Simulation summary

Q: What does r2SCAN give for monoclinic TlCuFe₂O₄ (C2/m)?
A: The formation energy per atom is -1.24 eV/atom.

Q: What does PBE give for Na2PtAs2 (Cmcm)?
A: The formation energy per atom is -0.44 eV/atom.

Task: estimate the r2SCAN result for Y3Pt4Si4 (P-4m2).
Answer: formation energy per atom -1.20 eV/atom

Task: estimate the r2SCAN result for NaBiMo2O8 (I-4).
Answer: formation energy per atom -2.05 eV/atom

Task: estimate the PBEsol result for tetragonal Ti₂Co (I4/mcm).
Answer: formation energy per atom -0.28 eV/atom

Q: What does r2SCAN give for tetragonal CrAlP₂ (I4̄2d)?
A: The formation energy per atom is -0.35 eV/atom.

Q: What does r2SCAN+U give for rhombohedral Ca₃WO₆ (R3̄c)?
A: The formation energy per atom is -3.01 eV/atom.
As measured, Ca3WO6 (P21/c) has a formation enthalpy of -2930 kJ/mol (298 K, thermochemical tables).

Task: estimate the r2SCAN result for EuB4O7 (C2).
Answer: formation energy per atom -2.78 eV/atom

Task: estimate the r2SCAN result for orthorhombic Li₂Si₂O₅ (C222₁).
Answer: formation energy per atom -2.78 eV/atom
Experimentally, Li2Si2O5 (phase not stated) has a formation enthalpy of -2560.9 kJ/mol (single crystal, 298.15 K, solution calorimetry).

Q: What does r2SCAN give for hexagonal La₂CoCuI (P6̄m2)?
A: The formation energy per atom is -0.60 eV/atom.

Q: What does HSE06 give for tetragonal LiAcSiO₄ (I4̄)?
A: The formation energy per atom is -3.08 eV/atom.

Q: What does PBE give for orthorhombic Cs₂ZnHfS₄ (Fddd)?
A: The formation energy per atom is -1.33 eV/atom.

Q: What does r2SCAN give for monoclinic LaLu₂BiO₆ (P2₁/m)?
A: The formation energy per atom is -3.15 eV/atom.

Task: estimate the r2SCAN result for tetragonal EuOs₃Si₃ (I4/mmm).
Answer: formation energy per atom -0.54 eV/atom

Task: estimate the r2SCAN result for trigonal Th₂N₂S (P3̄m1).
Answer: formation energy per atom -2.27 eV/atom

Task: estimate the r2SCAN result for hexagonal Th₇Pt₃ (P6₃mc).
Answer: formation energy per atom -0.80 eV/atom

Task: estimate the r2SCAN result for Sr5Cr4O9 (Immm).
Answer: formation energy per atom -2.58 eV/atom

Q: What does r2SCAN give for AcCoO3 (Pm-3m)?
A: The formation energy per atom is -2.52 eV/atom.

Task: estimate the r2SCAN+rVV10 result for rhombohedral Rh₂SbTe₂ (R3m).
Answer: formation energy per atom -0.43 eV/atom

Q: What does r2SCAN+rVV10 give for TaO2F (P21/c)?
A: The formation energy per atom is -3.24 eV/atom.

Q: What does r2SCAN give for CeAg2Al5 (Immm)?
A: The formation energy per atom is -0.24 eV/atom.

Q: What does r2SCAN+rVV10 give for cheremnykhite (Pb₃Zn₃V₂TeO₁₄)?
A: The formation energy per atom is -1.86 eV/atom.

Q: What does r2SCAN+D4 give for XeF4 (P21/c)?
A: The formation energy per atom is -0.73 eV/atom.
When it is measured, the formation enthalpy is -251 kJ/mol (monoclinic).

Q: What does r2SCAN give for hexagonal NaAlSnO₄ (P6̄)?
A: The formation energy per atom is -2.35 eV/atom.